K3RbAg2Sb2 (Pm, monoclinic) was studied in PBEsol, where its volume equals 34.0 Å³/atom. Ta3Ru (Fm-3m, cubic) was studied in PBEsol, where its volume equals 16.3 Å³/atom. Ta2W2MoN5 (P3m1, trigonal) was studied in PBEsol, where its volume equals 10.3 Å³/atom. K2SBr6 (Fm-3m) was studied in r2SCAN, where its volume equals 30.7 Å³/atom. Within r2SCAN, Ga2Al5P4Sb3 (R3m, rhombohedral) is found to have a volume of 24.0 Å³/atom. CdZn2HgSeTe3 (Cm, monoclinic) ((001)-plane biaxial strain: +1%) was studied in Stillinger-Weber (force field), where its volume equals 29.7 Å³/atom. Within PET-OMat-S (machine-learned potential), Mg2CoZn2In (C2/m, monoclinic) is found to have a volume of 17.1 Å³/atom. ScTe (P6_3/mmc, hexagonal) (at 1.5 GPa) was studied in HSE06, where its volume equals 24.5 Å³/atom. Experimentally, ScTe (P63/mmc) at ambient pressure has a volume of 24.71 Å³/atom (293 K, diffraction). Ta3Sb (Pm-3m, cubic) was studied in BEEF-vdW, where its volume equals 18.8 Å³/atom. In the lab, Ta3Sb (Pm-3n) shows a volume of 18.24 Å³/atom (diffraction). Within PBEsol, Cu2ZnTiS4 (I-42m, tetragonal) is found to have a volume of 18.3 Å³/atom. LaCuAl2Ga (I4mm, tetragonal) was studied in r2SCAN, where its volume equals 19.3 Å³/atom. Within r2SCAN, NaRhS2 (P-3m1, trigonal) is found to have a volume of 17.7 Å³/atom. Within PBEsol, Pb5Se4Te (R-3m, rhombohedral) (at 6 GPa) is found to have a volume of 26.7 Å³/atom. Within r2SCAN, CuAl7 (P4/mmm) is found to have a volume of 15.2 Å³/atom. Within MS1, InAu2Bi (Pm) is found to have a volume of 22.3 Å³/atom. Within r2SCAN, OsRuFe2P8 (C2/m) (+1% uniaxial strain along [001]) is found to have a volume of 13.8 Å³/atom. Sc2ZrInN (P4/mmm, tetragonal) was studied in r2SCAN, where its volume equals 17.8 Å³/atom. Within HISS, Ba3SrGa4Si4 (P-6m2, hexagonal) (-1.5% uniaxial strain parallel to [0001]) is found to have a volume of 25.6 Å³/atom. LiTaPtZn (F-43m) was studied in PET-OMat-S (machine-learned potential), where its volume equals 14.7 Å³/atom. H (Pa-3, cubic) was studied in rVV10 (remark: doubtful: two programs disagree under rVV10), where its volume equals 9.3 Å³/atom. Zr2Pt2GaP (I-42d) was studied in r2SCAN+rVV10, where its volume equals 19.0 Å³/atom. TaPd2Al (P4/mmm, tetragonal) was studied in HSE06, where its volume equals 15.0 Å³/atom. Within AM05, ZnSc2SnN4 (I-4, tetragonal) is found to have a volume of 13.9 Å³/atom. Within r2SCAN+D3(BJ)-ATM, BaPd2Sn (R-3m, rhombohedral) is found to have a volume of 25.6 Å³/atom.